Sr3BaCl8 in Pm-3m / PET-OMAD-S (machine-learned potential) / bulk modulus 36 GPa
ZB GaAs / PBEsol / bulk modulus 70 GPa; vs experiment: bulk modulus 75 GPa (cubic)
rock-salt SrTe in Fm-3m / PBEsol / bulk modulus 36 GPa; vs experiment: bulk modulus 40 GPa (powder, high-pressure X-ray diffraction)
SnPdAuIn in P3m1 / PET-MAD-S 1.6 (machine-learned potential) / bulk modulus 89 GPa
GaSrSiH in P3m1, (0001) plane strained biaxially by +2% / PBEsol / bulk modulus 48 GPa
CuAu-ordered AlGaN2 in P-4m2 / PBEsol / bulk modulus 196 GPa
GaInN2 in R3m / PBEsol / bulk modulus 155 GPa
rocksalt MgTe / PBEsol / bulk modulus 50 GPa
L12 PbPt3 in Pm-3m / PET-OMAD-S (machine-learned potential) / bulk modulus 186 GPa
rocksalt MgS, +2% uniaxial strain parallel to [001] / PBEsol / bulk modulus 74 GPa; vs experiment: MgS (Fm-3m): bulk modulus 78.9 GPa (powder, high-pressure equation of state)
AlRu2Mo in P4/mmm / PBEsol / bulk modulus 265 GPa
PdHfSi in F-43m / PBEsol / bulk modulus 160 GPa